1. Ta2WRu (P4/mmm): r2SCAN+SOC electronic DOS in a window of about ±0.2 eV centered on the Fermi energy 0.327 states/eV per atom, ⟨vF⟩ 3.985 10⁵ m/s
2. MnGa2S4 (I-4), Zn substituting for Ga (site 2 of 2), 25% Zn: PBEsol+U calculated widest DOS gap near the Fermi level EF 1.760 eV, calculated ε(lowest unoccupied) − ε(highest occupied) 0.000 eV [lab value: undoped MnGa2S4 (I-4): band gap = 3.75 eV (single crystal, along c, spectroscopic ellipsometry)]